Simulation summary

GFN1-xTB (tight binding) run on GaAl2As3 (P3m1), biaxially strained by -2.4% in the (0001) plane finished: volume = 21.7 Å³ per atom
DFT-PBE run on BiTaO4 (I41/a), cell parameters taken from BiVO4 finished: computed band gap = 3.33 eV [experiment: unstrained BiTaO4 (P-1): band gap = 3.06 eV (powder, UV-vis diffuse reflectance)]
HSE06@PBE run on PtZrSSe3, sheet, -0.75% biaxial strain in its plane (remark: doubtful) finished: electron affinity = 4.58 eV
PBE+U run on EuGaBi4 (Pnma) finished: volume = 33.5 Å³ per atom
DFT (LDA) run on ordered Hf0.5Zr0.5S2 (P-3m1), biaxially strained by +1.6% in the (0001) plane finished: volume = 21.5 Å³ per atom
DFT-PBE run on ScNbFe4 (P-6m2), at 5 GPa finished: change in volume = -3.105 %
DFT-PBE run on KScSn2O6 (P4/mmm) finished: lattice constant a = 4.033 Å, lattice constant c = 8.136 Å, density = 5.238 g/cm³, mean distance to the nearest neighbour = 2.176 Å
PW91 run on Heusler MnCo2Si finished: net magnetic moment = 1.25 μB per atom [experiment: saturation moment per atom = 1.27 μB]
DFT-PBE run on CdZn5O6 (P3m1), at 12 GPa finished: change in volume = -8.005 %
PET-OMAD-S (machine-learned potential) run on GeSc2Se2Te2 (Imm2) finished: lowest optical phonon at the zone centre (negative if imaginary) = -69.75 cm⁻¹
HSE06@PBE run on cotunnite-type BaCl2 finished: computed band gap = 6.47 eV
MACE-MPA-0 (machine-learned potential) run on Ni2PCl (P-4m2), biaxially strained by +2% in the (001) plane (remark: without LO-TO splitting) finished: highest zone-center phonon frequency = 358 cm⁻¹